Task: estimate the WC result for a neutral nitrogen vacancy (VN) (site 4 of 6) in InGa3Al2N6 (P3m1) (supercell of 36 atoms) (remark: doubtful).
Answer: net spin moment of the cell 0.125 μB and largest spin moment on one atom 0.025 μB

Task: estimate the HSE06@PBE result for a (010)-oriented surface of NaLiSb2Se4 (Cm) (14.3-Å-thick slab).
Answer: ionization energy 4.93 eV

Task: estimate the DFT (PBEsol) result for the (0001) surface of α-Ga2O3 (R-3c) (9.0 Å film).
Answer: electron affinity 4.07 eV
In experiments on Ga2O3 (β), the electron affinity is 4 eV (bulk).

Task: estimate the DFT (PBEsol) result for a neutral indium self-interstitial (In_{i}) in In2AlN3 (Cmc2_1) (supercell of 24 atoms).
Answer: largest shift of a host atom 1.926 Å

Q: What does DFT (PBEsol) give for the (101) surface of PtS (P42/mmc) (12.1 Å film)?
A: The ionization energy is 5.38 eV.

Q: What does vdW-DF-C09 give for a neutral cadmium self-interstitial (Cd_{i}) in Cd4Te3Se (P-43m) (supercell of 32 atoms) (remark: doubtful)?
A: The net spin moment of the cell is 0.000 μB.

Q: What does DFT (PBE) give for a (001)-oriented surface of MoAlB MAB phase (Cmcm) (10.8-Å-thick slab)?
A: The work function is 4.31 eV.

Q: What does PET-MAD-S 1.6 (machine-learned potential) give for In5AsSb4 (I-4m2)?
A: The shear modulus (Hill average) is 22.21 GPa, the Young's modulus (Hill average) is 57.36 GPa, the elastic constant C11 is 80.83 GPa, the elastic constant C12 is 20.52 GPa, the elastic constant C13 is 36.35 GPa and the elastic constant C33 is 64.49 GPa.

Task: estimate the PBE+D3 result for a (10-10)-oriented film of gallium mononitride (thickness ~14 Å, B replacing the outermost Ga atoms).
Answer: ionization energy 5.89 eV

Task: estimate the DFT (PBE) result for a (010)-oriented surface of BaSr (Cmmm) (16.8-Å-thick slab).
Answer: work function 2.57 eV

Q: What does r2SCAN meta-GGA give for δ′-NbN (P63/mmc)?
A: The density of states within about 0.4 eV of the Fermi level is 0.182 states/eV per atom.

Task: estimate the RPBE result for a (001) film of W (about 8 Å thick, with In for the outermost W).
Answer: density of states within about 0.2 eV of the Fermi level 0.557 states/eV per atom

Q: What does DFT (PBEsol) give for a neutral cobalt vacancy (VCo) in Fe7Co (I4/mmm) ((001) biaxial strain ε = -2.4%, 32-atom cell, Co-rich limit) (remark: doubtful)?
A: The defect formation energy is 2.31 eV.

Q: What does PBE0 give for SnPbSe2 (P4/mmm) (remark: doubtful: it includes the strain energy of another functional's geometry)?
A: The energy of mixing from PbSe and SnSe in the Fm-3m structure is 12.52 meV/atom.

Q: What does SevenNet-l3i5 (machine-learned potential) give for a (11-20)-oriented surface of CuPt-ordered Ga2AsSb (R3m) (4.2-Å-thick slab)?
A: The surface energy is 0.40 J/m2.

Task: estimate the DFT (PBEsol) result for LiAgCO3 (P2_1).
Answer: mean distance from Ag to its 3 nearest neighbours 2.286 Å and mean distance from Li to its 3 nearest neighbours 1.949 Å

Task: estimate the PET-MAD-S 1.6 (machine-learned potential) result for a (10-11)-oriented surface of AgAl (R-3m) (10.2-Å-thick slab).
Answer: surface energy 0.98 J/m2

Q: What does PET-MAD-S 1.6+D3(BJ) (machine-learned potential) give for Ga4AlAs5 (I-4)?
A: The volume is 22.5 Å³/atom.

Task: estimate the DFT (PBE) result for the (001) surface of Fe2CoNi (Cmcm) (8.2 Å film).
Answer: net moment 2.02 μB/atom

Q: What does DFT (PBE) give for oxygen-site arsenic (AsO) (5-fold site) in BST 50/50 (I4mm) (with 4.17% arsenic)?
A: The computed widest gap near the Fermi level is 0.597 eV and the computed gap between filled and empty levels is 0.597 eV.
As measured, Ba0.5Sr0.5TiO3 (alloy, Pm-3m) has an optical gap of 3.05 eV (film, spin-coated at 5500 rpm on Si, annealed at 850 C, Tauc plot from reflectance).

Q: What does r2SCAN meta-GGA give for a neutral Fe vacancy (next to 4 Co and 8 Cu) in Fe2Co3Cu3 (P4mm) (32-atom cell)?
A: The density of states within about 0.4 eV of the Fermi level is 0.675 states/eV per atom, the spin polarisation near the Fermi level is -60.51 %, the net spin moment of the cell is 41.43 μB and the largest spin moment on one atom is 2.980 μB.

Task: estimate the PBE+D3(BJ) result for Zr2Se3S (Cm).
Answer: volume 23.6 Å³/atom

Task: estimate the MACE-MPA-0 (machine-learned potential) result for D024 HfPd3.
Answer: volume 16.2 Å³/atom
When it is measured, the volume is 15.57 Å³/atom (diffraction).

Task: estimate the DFT (PBE) result for a (100)-oriented surface of AlGaN2 (Pca2_1) (5.5-Å-thick slab).
Answer: ionization energy 5.62 eV